DFT results

compound  symmetry  system  theory  remark  result  observed
Ga₂Si₂O₇  P2₁/c  -  DFT-HSE06  -  calculated band gap 5.80 eV  -
CdIn₂SeS₃  Imm2  -  DFT-r2SCAN  -  volume 24.1 Å³ per atom  -
YInSe₃  R3m  -  DFT-HSE06  -  magnetic moment 0.00 μB per atom  -
TiV₂O₄(101) surface  C2/m  -  r²SCAN+rVV10  -  surface energy 1.65 J/m²  -
Bi₂TeO₆  Cmce  -  DFT-HSE06  -  calculated least direct gap 2.86 eV  -
Ga2AlN3  Cmc21  -  r²SCAN+rVV10  -  volume 11.0 Å³ per atom  -
CaCo2Si2  I4/mmm  (105) surface, no spin  r²SCAN+rVV10  -  work function 3.33 eV  -
NiSi₆₄  R3̄m  -  DFT-HSE06  -  calculated band gap 0.89 eV  -
MgVO₃  Pnma  -  r²SCAN+U  -  magnetic moment 0.00 μB per atom  -
Ni₃Si  Pm3̄m  -  DFT-r2SCAN  -  spin polarisation of the current, negative for the minority spin 0.00 %; lowest plasma frequency of any direction 1.96 eV; highest plasma frequency of any direction 1.96 eV; resistivity times mean free path 24.1 10⁻¹⁶ Ω m²; resistivity times mean free path, along the best axis 24.1 10⁻¹⁶ Ω m²; resistivity times mean free path, along the worst axis 24.1 10⁻¹⁶ Ω m²  -
Ti₄MoRe₅  P4/mmm  -  DFT-r2SCAN  -  shear modulus 102 GPa; Young's modulus 270 GPa  -
chalcopyrite MgSiAs2  I-42d  (110) surface  r²SCAN+rVV10  -  surface energy 0.85 J/m²  -
Pt₄Te₃I₄(011) surface  P1̄  -  HSE06, as a correction to r²SCAN+rVV10  -  ionisation energy by HSE06 at the most stable face 5.66 eV; electron affinity by HSE06 4.56 eV  -
Cr  Im3̄m  -  DFT-r2SCAN  -  volume 13.0 Å³ per atom  volume = 11.99 Å³/atom (diffraction)
Sb₃Se₂  R3̄m  -  r²SCAN+rVV10  -  elongation of the equilibrium shape 1.24; flatness of the equilibrium shape 1; share of the equilibrium shape on its main form of face 56 %; mean surface energy of the equilibrium shape 0.26 J/m²; formation energy of a 5 nm particle -0.067 eV per atom; sphericity of the equilibrium shape 0.92  -
columbite-type MgV₂O₆  -  -  DFT-HSE06  -  volume 10.0 Å³ per atom  MgV2O6 (C2/m): volume = 11.28 Å³/atom (diffraction)
Hg₃BeTe₄(100) surface  P4̄3m  -  HSE06, as a correction to r²SCAN+rVV10  -  ionisation energy by HSE06 5.07 eV; electron affinity by HSE06 3.98 eV  -
Pt₂Se₃(0001) surface  R3̄m  -  RPBE  on (0001), nearest to Se  barrier to splitting gaseous CO2 in RPBE 3.95 eV; energy of CO2's fragments side by side in RPBE 3.09 eV; transition-state energy for splitting CO2 in RPBE 3.95 eV  -
Ce₂Mo₂C₃(311̄) surface  C2/m  -  DFT-r2SCAN  on (31−1), next to Ce and Mo  energy of H2's fragments side by side in r2SCAN -1.74 eV  -
AgBiW₂O₈(110) surface  C2/m  -  DFT-r2SCAN  about 1.0 eV less on a face of like energy  semilocal electron affinity 3.72 eV; semilocal ionisation energy 6.67 eV  -
TbFe₄Al₈(100) surface  I4/mmm  -  DFT-r2SCAN  -  surface energy 1.64 J/m²  -
wadeite (K₂ZrSi₃O₉)  -  (101̄0) surface  DFT-r2SCAN  -  surface energy 0.85 J/m²  -
Ca3MgO4  Pm-3m  (110) surface  DFT-r2SCAN  -  surface energy 1.06 J/m²  -
In3VO7  Cmcm  -  DFT-r2SCAN  -  magnetic moment 0.00 μB per atom  -
pyrochlore Pb2Ta2O7  Fd-3m  -  DFT-r2SCAN  -  bulk modulus 173 GPa  -
Sc₆N₅  C2/m  -  DFT (LDA)  -  magnetic moment 0.00 μB per atom  -
V5C2  C2/c  interstitial Cl  DFT-r2SCAN  with one C atom pushed out of its site  volume that one added Cl atom takes up 13.3 Å³  -
Cd₅OS₄  I4̄  -  HSE06+D3  -  calculated least direct gap 1.79 eV; calculated band gap with spin-orbit coupling 1.77 eV; density 5.23 g/cm³; energy above competing phases 37 meV/atom  -
apatite-type Sr₅V₃O₁₂F  -  -  r²SCAN+rVV10  -  volume 15.1 Å³ per atom  -
MnHfBr6  P-31c  -  r²SCAN+rVV10  -  largest atomic moment 4.48 μB; magnetisation 0.00 T; lead of parallel spins over the best other order -1 meV per magnetic atom  -
GdMgPd  P6̄2m  -  DFT-r2SCAN  the magnetic order is undecided  largest atomic moment 7.19 μB; magnetisation 1.34 T; size of the spin polarisation at Fermi level 19 %; lead of parallel spins over the best other order 3 meV per magnetic atom  -
ZrOTe  P4/nmm  -  HSE06+D3  -  calculated least direct gap 1.32 eV; calculated band gap with spin-orbit coupling 0.89 eV; density 7.05 g/cm³; energy above competing phases 4 meV/atom  -